DFT results

tetragonal TaCoGe (#129), +1.5% strain applied along the [001] axis
functional: DFT-HSE06
electronic DOS in a window of about ±0.2 eV centered on the Fermi energy: 0.285 states/eV per atom
strain energy per atom: 3.110 meV/atom
uniaxial stress (+ tensile, − compressive): 4.559 GPa

cubic CaInF<sub>6</sub> (#225)
functional: DFT-r2SCAN
electronic DOS in a window of about ±0.2 eV centered on the Fermi energy: 1.757 states/eV per atom

Ni2In-type Zr<sub>2</sub>Al
functional: DFT-r2SCAN
electronic DOS in a window of about ±0.2 eV centered on the Fermi energy: 0.855 states/eV per atom

tetragonal BaCu<sub>2</sub>Bi<sub>2</sub> (#129)
functional: HISS
remark: doubtful
electronic DOS in a window of about ±0.2 eV centered on the Fermi energy: 0.281 states/eV per atom

tetragonal CuIn<sub>5</sub> (#123)
functional: DFT-r2SCAN
electronic DOS in a window of about ±0.2 eV centered on the Fermi energy: 0.420 states/eV per atom

cubic IrRuCuAl (#216)
functional: SCAN
electronic DOS in a window of about ±0.2 eV centered on the Fermi energy: 1.063 states/eV per atom
Fermi velocity averaged over the Fermi surface: 3.615 10⁵ m/s

cubic ZrCu<sub>2</sub>Ga (#225)
functional: r²SCAN+SOC
electronic DOS in a window of about ±0.2 eV centered on the Fermi energy: 0.281 states/eV per atom
Fermi velocity averaged over the Fermi surface: 7.934 10⁵ m/s

cubic Pd<sub>7</sub>Ga (#225), at the lattice parameters of Pd<sub>7</sub>Sn
functional: r²SCAN+SOC
electronic DOS in a window of about ±0.2 eV centered on the Fermi energy: 1.335 states/eV per atom

HfRu4Zn2Ge (P4/mmm)
functional: r²SCAN-L
electronic DOS in a window of about ±0.2 eV centered on the Fermi energy: 0.947 states/eV per atom

tetragonal CaLa<sub>2</sub>In (#123)
functional: WC
electronic DOS in a window of about ±0.2 eV centered on the Fermi energy: 1.419 states/eV per atom
Fermi velocity averaged over the Fermi surface: 2.516 10⁵ m/s

trigonal Ba<sub>2</sub>TiMnSe<sub>6</sub> (#164), +0.75% (0001) biaxial strain
functional: r²SCAN+SOC
remark: not the ground state
electronic DOS in a window of about ±0.2 eV centered on the Fermi energy: 0.232 states/eV per atom
largest on-site spin moment: 3.291 μB
max. abs. orbital moment on a single atom: 0.029 μB

tetragonal CdAg (#141)
functional: DFT-PBEsol
electronic DOS in a window of about ±0.2 eV centered on the Fermi energy: 0.270 states/eV per atom
direction-averaged Drude plasma frequency: 8.792 eV
in-plane Drude plasma frequency: 9.077 eV
c-axis Drude plasma frequency: 8.194 eV
⟨ρλ⟩ (orientational average): 9.237 10⁻¹⁶ Ω m²
basal-plane resistivity scaling figure of merit (ρ<sub>0λ</sub>): 8.837 10⁻¹⁶ Ω m²

trigonal Si<sub>2</sub>MoVN<sub>4</sub> (#156)
functional: DFT-HSE06
electronic DOS in a window of about ±0.2 eV centered on the Fermi energy: 0.197 states/eV per atom

tetragonal PtNi<sub>4</sub> (#87), -4.5% strain along [110], no Poisson relaxation
functional: DFT-HSE06
electronic DOS in a window of about ±0.2 eV centered on the Fermi energy: 0.357 states/eV per atom
spin polarisation of the electronic states near the Fermi level: -40.51 %
largest on-site spin moment: 0.994 μB
strain energy per atom: 25.75 meV/atom
uniaxial stress (+ tensile, − compressive): -15.88 GPa

tetragonal SrAu<sub>2</sub>P (#119)
functional: SCAN+rVV10
electronic DOS in a window of about ±0.2 eV centered on the Fermi energy: 0.450 states/eV per atom
Fermi velocity averaged over the Fermi surface: 4.165 10⁵ m/s

BaMn2PAs (I4mm)
functional: optB86b-vdW+SOC
electronic DOS in a window of about ±0.2 eV centered on the Fermi energy: 0.626 states/eV per atom
largest on-site spin moment: 1.570 μB
max. abs. orbital moment on a single atom: 0.030 μB

monoclinic ordered Sc<sub>2</sub>P<sub>0.5</sub>As<sub>0.5</sub>Bi (#10), at a pressure of 1.5 GPa
functional: rVV10
electronic DOS in a window of about ±0.2 eV centered on the Fermi energy: 0.359 states/eV per atom

VCo3Al2 (P4/mmm)
functional: DFT-HSE06
electronic DOS in a window of about ±0.2 eV centered on the Fermi energy: 0.268 states/eV per atom
spin polarisation of the electronic states near the Fermi level: 34.49 %
largest on-site spin moment: 1.524 μB

tetragonal cadmium germanium nitride (#119)
functional: DFT-PBEsol
electronic DOS in a window of about ±0.2 eV centered on the Fermi energy: 0.102 states/eV per atom

Hf3SSe4Te (P3m1), +1% uniaxial strain along [11-20]
functional: LDA+SOC
electronic DOS in a window of about ±0.2 eV centered on the Fermi energy: 0.189 states/eV per atom

orthorhombic Al<sub>2</sub>Ru (#47)
functional: r²SCAN+D3(BJ)-ATM+SOC
electronic DOS in a window of about ±0.2 eV centered on the Fermi energy: 0.176 states/eV per atom

RhCu2Al3 (Cmmm)
functional: DFT-PBEsol
electronic DOS in a window of about ±0.2 eV centered on the Fermi energy: 0.214 states/eV per atom
shear modulus (VRH average): 72.38 GPa
VRH Young's modulus: 188.4 GPa
⟨ρλ⟩ (orientational average): 14.72 10⁻¹⁶ Ω m²
Poisson's ratio (Voigt–Reuss–Hill average): 0.301
longitudinal sound velocity v<sub>l</sub> (polycrystalline): 6.197 km s⁻¹

Cu3Au-type TiIr<sub>3</sub>
functional: WC
electronic DOS in a window of about ±0.2 eV centered on the Fermi energy: 0.685 states/eV per atom
Fermi velocity averaged over the Fermi surface: 4.813 10⁵ m/s

CuBiOTe (P4/nmm), +0.75% uniaxial strain along [100]
functional: DFT-PBEsol
electronic DOS in a window of about ±0.2 eV centered on the Fermi energy: 0.100 states/eV per atom
strain energy per atom: 0.303 meV/atom
uniaxial stress (+ tensile, − compressive): 0.701 GPa

orthorhombic Ta<sub>2</sub>VN<sub>3</sub> (#38)
functional: optB86b-vdW
electronic DOS in a window of about ±0.2 eV centered on the Fermi energy: 0.102 states/eV per atom

tetragonal CaFe<sub>2</sub>Si<sub>2</sub> (#139), +2% strain applied along the [100] axis
functional: TPSS
electronic DOS in a window of about ±0.2 eV centered on the Fermi energy: 0.726 states/eV per atom
spin polarisation of the electronic states near the Fermi level: -37.89 %
largest on-site spin moment: 1.645 μB

tetragonal PtRhB<sub>2</sub> (#119), at a pressure of 1.5 GPa
functional: DFT-PBEsol
electronic DOS in a window of about ±0.2 eV centered on the Fermi energy: 0.479 states/eV per atom
Fermi velocity averaged over the Fermi surface: 4.799 10⁵ m/s

tetragonal BaMn<sub>2</sub>Sb<sub>2</sub> (#139)
functional: HSE12s
remark: not the ground state; doubtful: it relaxed to a cell whose proportions differ from the given one's by over 8%
electronic DOS in a window of about ±0.2 eV centered on the Fermi energy: 0.085 states/eV per atom
spin polarisation of the electronic states near the Fermi level: -22.75 %
largest on-site spin moment: 4.734 μB
experiment: ordered moment 3.83 μB (for Mn, at 6 K, by neutron diffraction, on a single crystal)

tetragonal W<sub>2</sub>RuPt (#123)
functional: DFT (LDA)
remark: doubtful
electronic DOS in a window of about ±0.2 eV centered on the Fermi energy: 0.471 states/eV per atom

trigonal Y<sub>2</sub>ZrN<sub>3</sub> (#164), at a pressure of 12 GPa
functional: DFT-r2SCAN
electronic DOS in a window of about ±0.2 eV centered on the Fermi energy: 0.174 states/eV per atom

cubic Ce<sub>3</sub>CoSn (#221)
functional: DFT-PBEsol
electronic DOS in a window of about ±0.2 eV centered on the Fermi energy: 3.557 states/eV per atom
spin polarisation of the electronic states near the Fermi level: 55.54 %
shear modulus (VRH average): 19.12 GPa
VRH Young's modulus: 52.27 GPa
elastic tensor component C<sub>11</sub>: 78.62 GPa
elastic tensor component C<sub>12</sub>: 58.71 GPa

D022 NbAl3 (I4/mmm), -1.6% biaxial strain in the (110) plane
functional: optB88-vdW
electronic DOS in a window of about ±0.2 eV centered on the Fermi energy: 0.158 states/eV per atom
Fermi velocity averaged over the Fermi surface: 2.832 10⁵ m/s
strain energy per atom: 8.206 meV/atom
average in-plane normal stress (+ tensile, − compressive): -5.277 GPa